Calculated properties

| Crystal | Space group | System | Method | Remark | Result | experiment |
|---|---|---|---|---|---|---|
| Br8CaCdZn2 | P-1, No. 2 | - | PBE+D3(BJ) | doubtful | hole effective mass (harmonic mean over directions) 2.012 mₑ | - |
| TaNb5N6 | P-62m | (10-10) surface, 8.9 Å film | PBE | - | surface energy 2.9 J/m2 | - |
| CuI8Ni3 | C2/m, No. 12 | 2D sheet, 1-layer | PBE+D3(BJ) | - | total magnetic moment per atom 0.5 μB per atom | - |
| Ge2HfO8Si | Pm, No. 6 | - | PBE | - | average volume per atom 10 Å³/atom | - |
| ordered MgSe0.5S0.5 | P4/mmm, No. 123 | - | AM05 | - | highest zone-center phonon frequency of the computed cell 258.3 cm-1; ΔE_mix vs. Fm-3m MgS and Fm-3m MgSe 21.45 meV per atom | - |
| dhcp aluminum | - | (0001) slab, slab thickness = 16.2 Å | rSCAN | - | D(E) averaged from about 0.2 eV below to about 0.2 eV above EF 0.445 states/eV per atom | - |
| Tl3AsSe2S | Cm | - | PBEsol | - | heat of formation -0.3 eV atom⁻¹ | - |
| NaH (sodium hydride) | Fm-3m, No. 225 | (110) slab, slab thickness = 5.1 Å | revPBE+D3 | - | electron affinity (EA) 1.8 eV | - |
| CNNbTa | R3m, No. 160 | (11-20) slab, slab thickness = 4.7 Å | PBE | - | D(E) averaged from about 0.2 eV below to about 0.2 eV above EF 0.599 states/eV per atom | - |
| PdPtSi | F-43m, No. 216 | - | PET-OMat-S (machine-learned potential) | - | elastic stiffness constant C44 43.14 GPa; Voigt-Reuss-Hill Poisson ratio ν_VRH 0.406; vL (polycrystal) 4.335 km/s; vt (polycrystal) 1.726 km/s; θD from elastic constants 232.6 K | - |
| BiSeI (bismuth selenoiodide) | Pnma, No. 62 | (010) slab, slab thickness = 6.3 Å | PBEsol | - | electron affinity (EA) 4.2 eV | BiSeI (Pnma): electron affinity = 4.1 eV (film, UPS ionisation energy minus the measured optical gap) |
| GeNiSi | F-43m | (110) surface, 9.9 Å film | PBE | - | mean NN distance 2.381 angstrom; film thickness (nucleus to nucleus) 8.233 angstrom; closest atom–atom distance 2.293 angstrom | - |
| Sc2In2Al3N7 | R3m | Si substituting for In (site 2 of 2), 16.7% Si | r2SCAN | - | theoretical highest occupied to lowest unoccupied eigenvalue gap 0.000 eV | - |
| CuO2Sn | P4mm, No. 99 | 2D sheet, 1-layer | rev-vdW-DF2 | - | heat of formation -0.9 eV atom⁻¹ | - |
| Sr2PbO4-type cadmium stannate | - | (010) slab, slab thickness = 5.0 Å | PBE | doubtful: it includes the strain energy of another functional's geometry | surface energy 1.1 J/m2 | - |
| cubic magnesium germanide | - | (111) slab, slab thickness = 3.7 Å | PBE | - | surface energy 0.6 J/m2 | - |
| inverse Heusler Fe2NiSi | - | - | PBE | - | total magnetic moment per atom 1.2 μB per atom | saturation moment per atom = 1.025 μB (inverse Heusler, Hg2CuTi type, SQUID magnetometry) |
| K2NiF4-type rubidium tetrachlorocadmate | - | - | PET-MAD-S 1.6 (machine-learned potential) | - | heat of formation -1.9 eV atom⁻¹ | - |
| MnP-type nickel monosilicide | Pnma, No. 62 | (001) slab, slab thickness = 5.5 Å | PBEsol | - | surface energy 2.1 J/m2 | - |
| ZrN (zirconium nitride) | P63/mmc, No. 194 | (10-10) slab, slab thickness = 5.5 Å | LDA | - | surface energy 2.5 J/m2 | - |
| BiMn2Sb | P-6m2, No. 187 | (11-20) slab, slab thickness = 6.3 Å | SevenNet-0 (machine-learned potential) | - | surface energy 0.8 J/m2 | - |
| Mo2Ta | Fmmm, No. 69 | (100) slab, slab thickness = 6.3 Å | r2SCAN | - | vacuum work function 3.8 eV | - |
| Bi2Te3-type indium(III) telluride | - | 2D sheet, 1-layer | PBE+D3(BJ) | - | cleavage energy Ecl 0.5 J/m2 | - |
| CdS (cadmium sulphide) | R3m, No. 160 | -0.75% biaxial strain in the (111) plane | PBEsol | - | unit-cell edge length a 4.094 angstrom; c lattice constant 10.14 angstrom | - |
| GeNiPd | P4/nmm, No. 129 | - | PBEsol | - | average volume per atom 13 Å³/atom | - |
| MgO (magnesium oxide) | - | (110) slab, slab thickness = 4.5 Å | PBEsol | - | mean NN distance 2.058 angstrom; film thickness (nucleus to nucleus) 2.900 angstrom; closest atom–atom distance 2.037 angstrom | - |
| Au5CuSn6 | P-3m1 | Zn substituting for Au (site 2 of 3), 20% Zn | r2SCAN | - | unit-cell edge length a 4.348 angstrom; c lattice constant 16.13 angstrom; average distance from the impurity site to the 8 nearest atoms 2.772 angstrom; relative variation of the volume per atom -0.825 % | - |
| Al2N3Y | Cmc21, No. 36 | (110) slab, slab thickness = 10.0 Å | LDA | doubtful: it includes the strain energy of another functional's geometry | surface energy 1.9 J/m2 | - |
| O7PSc3 | R3m, No. 160 | - | LDA | doubtful | conduction-band effective mass 4.79 mₑ | - |
| C5HfTa2V2 | Immm, No. 71 | (010) slab, slab thickness = 8.8 Å | r2SCAN | doubtful: it includes the strain energy of another functional's geometry | surface energy 1.4 J/m2 | - |
| GaIn3SSe3 | Pm, No. 6 | - | LDA | doubtful: it includes the strain energy of another functional's geometry | ΔE_mix vs. Pm In3GaSe4 and Pm In3GaS4 -0.081 meV per atom | - |
| wurtzite zinc telluride | P63mc, No. 186 | (11-20) slab, slab thickness = 4.4 Å | MACE-MPA-0 (machine-learned potential) | - | surface energy 0.2 J/m2 | ZnTe (F-43m): surface energy = 0.56 J/m² ((110) face, fracture energy, fracture experiments) |